Calculated properties

Hf1 N3 Zr2 (space group P21/m), ε_[100] = +1.5%, uniaxial
functional: GGA-PBE
volume per atom: 12.1 Å^3/atom

Br6 Ge1 Mg2, sheet
functional: PW91
ionisation energy: 6.61 eV

zinc blende scandium mononitride
functional: GGA-PBEsol
volume per atom: 14.2 Å^3/atom
measured: ScN (Fm-3m): volume 10.94 Å³/atom (diffraction)

cubic perovskite potassium tin iodide (space group Pm-3m), at 8 GPa
functional: PET-MAD-S 1.6 (machine-learned potential)
volume per atom: 36.3 Å^3/atom

Cs1 Cu3 S2 (space group P-3m1), uniaxially strained by -4.5% along [1-100], zero transverse strain
functional: PET-MAD-S 1.6 (machine-learned potential)
energy relative to the unstrained structure: 6.473 meV/atom
tension-positive uniaxial stress: -1.891 GPa

CdMnSe2 (space group I41/amd)
functional: GGA-PBEsol
max. atomic spin moment ms: 4.362 Bohr magnetons

Al3 N4 Sc1 (space group P3m1)
functional: r²SCAN
average electron effective mass: 0.96 m_e

Cd2 Mg1 O4 Zn1 (space group P3m1), biaxial ε∥ = +1.2%, (10-10) plane
functional: GGA-PBE
volume per atom: 14.9 Å^3/atom

ScPb2TaO6 (space group Pmm2), Pmm2 order with 67% unlike pairs
functional: GGA-PBE
remark: doubtful: it includes the strain energy of another functional's geometry
ΔE relative to the Amm2 configuration: -1.253 meV/atom

2H-WSSe, biaxial ε∥ = +2%, (0001) plane
functional: r²SCAN+D3(BJ)
energy relative to the unstrained structure: 12.47 meV/atom
⟨σ∥⟩ (tension positive): 5.133 GPa

CuGaW2O8 (space group P2), +1.5% biaxial strain in the (100) plane, other dimensions held
functional: GGA-PBEsol
average electron effective mass: 1.48 m_e

Ge1 Pt1 Sb2 Se4 Te1 (space group Cm)
functional: PET-OMat-S (machine-learned potential)
volume per atom: 26.7 Å^3/atom

Co3 Cu3 Sn2 (space group Amm2), biaxial ε∥ = -1.5%, (001) plane
functional: SevenNet-l3i5 (machine-learned potential)
volume per atom: 13.4 Å^3/atom

Al1 As2 B3 N2 (space group Pmm2), at 4 GPa
functional: HSE06@PBE
calculated lowest direct bandgap: 1.486 eV

Be1 P2 Sc2 Te1 (space group P-6m2)
functional: HSE
calculated lowest direct bandgap: 2.242 eV

Sn2GeTe3 (space group P-3m1), +1.6% uniaxial strain along [1-100]
functional: GGA-PBE
energy relative to the unstrained structure: 1.369 meV/atom
tension-positive uniaxial stress: 0.952 GPa

potassium triselenide (space group Cmc21)
functional: PBE+D3(BJ)
volume per atom: 29.6 Å^3/atom
measured: volume 30.89 Å³/atom (diffraction)

C4 Ge1 Pb5 (space group P3m1)
functional: TPSS
electronic density of states near the Fermi level (within about 0.2 eV): 0.218 states/eV per atom

K1 La1 O6 Sn2 (space group P4/mmm)
functional: GGA-PBEsol
volume per atom: 13.9 Å^3/atom

Cd2 S1 Se1 (space group P3m1), -3.6% biaxial strain in (0001), no Poisson relaxation
functional: PBE0
calculated band gap Eg: 2.17 eV

As1 Br1 W1, sheet
functional: DFT-LDA
remark: doubtful
electronic density of states near the Fermi level (within about 0.2 eV): 0.233 states/eV per atom

triiron silicide (space group Pm-3m)
functional: GGA-PBEsol
remark: doubtful
electronic density of states near the Fermi level (within about 0.2 eV): 0.802 states/eV per atom
spin polarization near the Fermi level: -61.55 %
Hill shear modulus: 70.78 GPa
Young's modulus (Voigt–Reuss–Hill average): 192.2 GPa
C11: 260.5 GPa
C12: 206.8 GPa
measured: Fe3Si (Fm-3m): shear modulus 88 GPa (experimental value quoted from Rausch and Kayser), Young's modulus 203.07 GPa

Ge2 Pd1 Pt5 Si1 (space group Amm2), biaxial ε∥ = +2.4%, (001) plane
functional: GGA-PBEsol
calculated band gap Eg: 0.00 eV

Mg1 O2 Zn1 (space group P3m1), biaxial ε∥ = +3%, (0001) plane
functional: GGA-PBE
remark: without LO-TO splitting
highest phonon wavenumber at q = 0 (without LO–TO splitting): 492 cm^-1

InGa3Se4 (space group P3m1), -2.4% uniaxial strain along [11-20]
functional: revPBE+D3(BJ)
volume per atom: 25.5 Å^3/atom

bcc antimony
functional: DFT-LDA
C44: 29.66 GPa
Poisson's ratio νH in the Hill approximation: 0.345
vL (polycrystal): 3.615 km s⁻¹
transverse acoustic velocity vT in polycrystalline form: 1.758 km s⁻¹
θD^el: 198.6 K
measured: Sb (R-3m): transverse speed of sound 1800 m/s (295 K); Sb (rhombohedral, R-3m): longitudinal speed of sound 3.14 km/s (293 K), Debye temperature 211 K; Sb (α-As type, R-3m): Poisson's ratio 0.25

Al1 As1 B1 N1 (space group R3m), biaxial ε∥ = -1.5%, (10-10) plane
functional: PET-OMat-S (machine-learned potential)
remark: without LO-TO splitting
highest phonon wavenumber at q = 0 (without LO–TO splitting): 849 cm^-1

Sr2H3I (space group P-3m1), -1% uniaxial strain along [1-100]
functional: DFT-LDA
volume per atom: 18.1 Å^3/atom

simple cubic bismuth
functional: LAK
electronic density of states near the Fermi level (within about 0.2 eV): 0.501 states/eV per atom
avg. Fermi velocity vF: 18.16 10⁵ m/s

Au1 Li1 Sc1 Sn1 (space group F-43m)
functional: PET-OMat-S (machine-learned potential)
volume per atom: 18.9 Å^3/atom

Hf3 Te8 Ti1 (space group P2/m), biaxial ε∥ = -1.5%, (001) plane
functional: PBE+D3(BJ)
maximum first-shell Ti–neighbour separation r_max: 2.780 Å
out-of-plane strain ε⊥ for the (001) orientation: 0.756 %

Fe2Co2PtNi3 (space group Pmm2), -2.4% uniaxial strain along [100]
functional: GGA-PBE
maximum first-shell Pt–neighbour separation r_max: 2.632 Å
mean transverse strain ε_trans: 0.954 %